Task: estimate the BLYP result for CoPt3Si8 in R-3m.
Answer: average DOS within approximately ±0.4 eV of the Fermi level 0.194 states/eV per atom

Task: estimate the GFN1-xTB (tight binding) result for W2MoReS8 in P3m1 (remark: doubtful: it relaxed to a cell whose proportions differ from the given one's by over 8%).
Answer: average DOS within approximately ±0.4 eV of the Fermi level 0.212 states/eV per atom

Task: estimate the PBEsol result for Ta3V7Si6 in P-62m (in the Ta3V7Ge6 lattice).
Answer: average DOS within approximately ±0.4 eV of the Fermi level 0.788 states/eV per atom

Q: What does PBEsol give for Ta2Si2CGe3 in Cmm2 (at 12 GPa)?
A: The average DOS within approximately ±0.4 eV of the Fermi level is 0.386 states/eV per atom.

Task: estimate the LDA result for NaMnVF6 in P4_2nm.
Answer: average DOS within approximately ±0.4 eV of the Fermi level 0.458 states/eV per atom, spin polarization around the Fermi energy 100 % and maximum local spin moment 4.097 μB

Task: estimate the r²SCAN result for Hf5Zr5Pt6 in Amm2 (+0.5% biaxial strain in the (001) plane).
Answer: average DOS within approximately ±0.4 eV of the Fermi level 0.823 states/eV per atom, energy relative to the unstrained structure 0.794 meV per atom and average of the two in-plane principal stresses (tension taken as positive) 1.272 GPa

Q: What does r²SCAN+rVV10 give for NbW2MoS8 in P3m1 (biaxially strained by +1.6% in the (0001) plane) (remark: doubtful)?
A: The average DOS within approximately ±0.4 eV of the Fermi level is 0.183 states/eV per atom.

Task: estimate the PBE+D3(BJ) result for MoSeTe in P2_1/m (biaxially strained by +1.6% in the (001) plane).
Answer: average DOS within approximately ±0.4 eV of the Fermi level 0.377 states/eV per atom, energy relative to the unstrained structure 5.162 meV per atom and average of the two in-plane principal stresses (tension taken as positive) 2.205 GPa

Q: What does r²SCAN give for Ta4NbVN6 in P-6 (P = 7.5 GPa)?
A: The average DOS within approximately ±0.4 eV of the Fermi level is 0.158 states/eV per atom.

Q: What does PBEsol give for TaSbO in C2/m?
A: The average DOS within approximately ±0.4 eV of the Fermi level is 0.485 states/eV per atom.

Q: What does LDA give for W3MoGeSi7 in Cm (-1.2% biaxial strain in the (001) plane)?
A: The average DOS within approximately ±0.4 eV of the Fermi level is 0.133 states/eV per atom.

Task: estimate the PBEsol result for modified-fluorite RuO2.
Answer: average DOS within approximately ±0.4 eV of the Fermi level 0.484 states/eV per atom and ΔE relative to the rutile structure 44.03 meV per atom

Q: What does PBEsol give for Pb3CdSn2S6 in Cmmm?
A: The average DOS within approximately ±0.4 eV of the Fermi level is 0.060 states/eV per atom.

Q: What does PBEsol give for ordered CuS0.5Se0.5 in P3m1 (biaxially strained by +1% in the (0001) plane)?
A: The average DOS within approximately ±0.4 eV of the Fermi level is 0.331 states/eV per atom, the energy relative to the unstrained structure is 1.882 meV per atom and the average of the two in-plane principal stresses (tension taken as positive) is 1.813 GPa.

Task: estimate the PBE+D3(BJ) result for Sc2Bi2AsCl in P3m1.
Answer: average DOS within approximately ±0.4 eV of the Fermi level 0.733 states/eV per atom

Q: What does PW91 give for TiTaNbCo9 in P4mm (+3% biaxial strain in the (110) plane)?
A: The average DOS within approximately ±0.4 eV of the Fermi level is 1.185 states/eV per atom.

Task: estimate the r²SCAN+rVV10 result for FeI2 in P-3m1 (+2% uniaxial strain along [11-20], other dimensions held).
Answer: average DOS within approximately ±0.4 eV of the Fermi level 0.767 states/eV per atom, maximum local spin moment 3.513 μB, energy relative to the unstrained structure 2.246 meV per atom and uniaxial tensile stress (negative in compression) 1.167 GPa
In the lab, unstrained FeI2 (P-3m1) shows an ordered moment of 3.7 μB (for Fe).

Q: What does PBEsol give for Ta3WC4 in C2/c (+1.6% uniaxial strain along [100], other dimensions held)?
A: The average DOS within approximately ±0.4 eV of the Fermi level is 0.326 states/eV per atom.

Task: estimate the PBE result for Ta3SnSe6 in P6_3/mcm.
Answer: average DOS within approximately ±0.4 eV of the Fermi level 0.315 states/eV per atom

Q: What does r²SCAN give for MoVS4 in P-3m1?
A: The average DOS within approximately ±0.4 eV of the Fermi level is 0.149 states/eV per atom, the spin polarization around the Fermi energy is -34.18 % and the maximum local spin moment is 0.841 μB.

Task: estimate the PBE result for LiInIr4O8 in F-43m (remark: doubtful).
Answer: average DOS within approximately ±0.4 eV of the Fermi level 0.318 states/eV per atom

Task: estimate the PBE result for La2CoNi7Zn2 in P-6m2 (biaxially strained by +3% in the (0001) plane).
Answer: average DOS within approximately ±0.4 eV of the Fermi level 0.906 states/eV per atom, spin polarization around the Fermi energy -35.39 % and maximum local spin moment 1.350 μB

Task: estimate the PBEsol result for ZnNi2O4 in I4_1/a.
Answer: average DOS within approximately ±0.4 eV of the Fermi level 0.534 states/eV per atom, spin polarization around the Fermi energy 81.00 % and maximum local spin moment 0.747 μB

Task: estimate the PBEsol result for Ta3Nb3CN5 in Cm (biaxially strained by +1.6% in the (001) plane).
Answer: average DOS within approximately ±0.4 eV of the Fermi level 0.282 states/eV per atom, energy relative to the unstrained structure 10.96 meV per atom and average of the two in-plane principal stresses (tension taken as positive) 10.38 GPa